First-principles data

formula	symmetry	system	experiment	functional	remark	result
ReMoO₅	Cc	-1% (100) biaxial strain	-	DFT-PBE	-	a-axis length 12.83 Å; unit cell dimension b 4.818 Å; cell parameter along the c axis 5.403 Å; theoretical density 7.345 g cm⁻³; nearest-neighbor distance averaged over all atoms 1.890 Å; shortest Re–neighbor distance in the first coordination shell 1.853 Å
HgPb₃STe₃	Pmm2	-	-	DFT (LDA)	-	modulus of rigidity (Hill average) 21.98 GPa; Hill Young's modulus EH 55.86 GPa
tetragonal lead titanium oxide	-	+1.6% uniaxial strain parallel to [110]	-	DFT-PBE	doubtful: it relaxed to a cell whose proportions differ from the given one's by over 8%	wavenumber of the lowest-lying optical phonon at the Brillouin zone centre (negative if imaginary) 96.17 cm⁻¹
CoPtCu₆	P6̄m2	-	-	MACE-MPA-0 (machine-learned potential)	without LO-TO splitting	highest Γ-point phonon frequency 235 cm⁻¹
Fe6GaSn	P4/mmm	+0.75% shear strain between [100] and [001]	-	SevenNet-0 (machine-learned potential)	-	strain energy per atom 0.192 meV per atom; shear stress 0.628 GPa
ordered MoSSe₀.₅Te₀.₅	P3m1	+0.5% (0001) biaxial strain	-	DFT (LDA)	-	atomic volume 19.6 Å³ per atom
PbZrBr₆	-	ultrathin sheet, in-plane strain: -1.5%, biaxial	-	DFT-PBEsol	-	conduction band minimum below the vacuum level 4.19 eV
In₄N₃Cl₃	Cm	-	-	HSE06@PBE	doubtful: the step to a band edge, which was taken from another method's bands, may not hold here	calculated smallest direct gap 0.571 eV
BaMn2SnO6	P4/mmm	at 6 GPa	-	DFT (LDA)	-	calculated electronic band gap 0.00 eV
Li2W2O7	P-1	-2% biaxial strain in the (001) plane	unstrained Li2W2O7 (P-1): band gap = 4.03 eV (powder, UV-Vis diffuse reflectance)	HSE06@PBE	-	calculated electronic band gap 5.36 eV
lanthanum aluminum oxide	Imma	+1% uniaxial strain parallel to [001]	-	DFT-PBEsol	-	longest center-to-vertex distance in the La coordination polyhedron 2.958 Å; average transverse strain -0.221 %
β-LAH	-	-	LiAlH4 (P21/c): volume = 11.47 Å³/atom (diffraction)	PBE+D3(BJ)	-	atomic volume 8.2 Å³ per atom
AlSb	F-43m	-	band gap = 1.63 eV (300 K, bulk)	hybrid DFT (HSE06)	-	calculated electronic band gap 1.74 eV
Li₂NbBiSe₆	R3̄	-	-	AM05	-	atomic volume 23.6 Å³ per atom
LaYRh6Al4	P6/mmm	-	-	rev-vdW-DF2	-	atomic volume 17.3 Å³ per atom
AsNbO₄	Pna2₁	-	-	revPBE	-	calculated electronic band gap 2.64 eV
MnP-type iron monophosphide	Pnma	+4.5% shear, axes [100] and [001]	-	DFT-PBEsol	-	nearest-neighbor distance averaged over all atoms 2.198 Å; shortest P–neighbor distance in the first coordination shell 2.166 Å; longest center-to-vertex distance in the P coordination polyhedron 2.594 Å
cadmium(II) chloride	P4₂/mnm	-	CdCl2 (R-3m): volume = 24.94 Å³/atom (diffraction)	WC	-	atomic volume 24.9 Å³ per atom
Ti₇V	P6̄m2	-	-	DFT (LDA)	doubtful: it includes the strain energy of another functional's geometry	formation energy per atom 0.08 eV atom⁻¹
ordered In₀.₅Ga₀.₅P₀.₅As₀.₅	Pmm2	-0.5% (100) biaxial strain	-	DFT-PBE	-	longest center-to-vertex distance in the P coordination polyhedron 2.564 Å; strain perpendicular to the (100) plane 0.306 %
InBCO	-	ultrathin sheet	-	DFT-PBEsol	without LO-TO splitting	highest Γ-point phonon frequency 837 cm⁻¹
Fe₃Ni₄Hg	Pmmm	+0.8% (001) biaxial strain	-	vdW-DF-cx	-	near-Fermi-level density of states (DOS, window half-width ≈ 0.2 eV) 0.808 states/eV per atom; spin polarization around the Fermi energy -55.43 %; largest atomic spin magnetic moment 2.831 Bohr magnetons
NbReSTe₃	P3m1	-	-	LAK	doubtful: it includes the strain energy of another functional's geometry	formation energy per atom -0.19 eV atom⁻¹
TaWTiN₃	P6̄2m	-	-	DFT-PBEsol	-	formation energy per atom -1.24 eV atom⁻¹
Li₃Co₂NbO₆	C2/m	-	-	DFT-PBEsol	-	mean bond length between the Nb site and its 6 nearest neighbours 2.009 Å
niobium phosphide	P6̄m2	-	-	PET-MAD-S 1.6 (machine-learned potential)	-	atomic volume 16.0 Å³ per atom
TlGaSeTe	P-6m2	+3% biaxial strain in the (0001) plane	-	PBE+D3(BJ)	-	calculated electronic band gap 0.00 eV
PrMn₆In₂Sn₄	P6/mmm	-	-	DFT-PBE	-	atomic volume 18.6 Å³ per atom
Ti₄O₅	I4/m	at 3 GPa	-	GFN1-xTB (tight binding)	-	near-Fermi-level density of states (DOS, window half-width ≈ 0.2 eV) 1.848 states/eV per atom
Ba3NbTi2O9	P4/mmm	-	-	LAK	doubtful	near-Fermi-level density of states (DOS, window half-width ≈ 0.4 eV) 0.193 states/eV per atom
ordered In₀.₅Al₁.₅O₃	R3	-	-	DFT-PBEsol	-	wavenumber of the lowest-lying optical phonon at the Brillouin zone centre (negative if imaginary) 175.8 cm⁻¹; mean electronic dielectric constant ε∞ 3.701; n∞ (orientational average) 1.924; refractive index difference ne − no -0.027
2H-WSe2	P63/mmc	+3% biaxial strain in the (0001) plane	unstrained WSe2 (2H, P63/mmc): smallest direct gap = 1.71 eV (77 K, A exciton transition energy, exciton binding not added)	rSCAN	-	calculated smallest direct gap 1.321 eV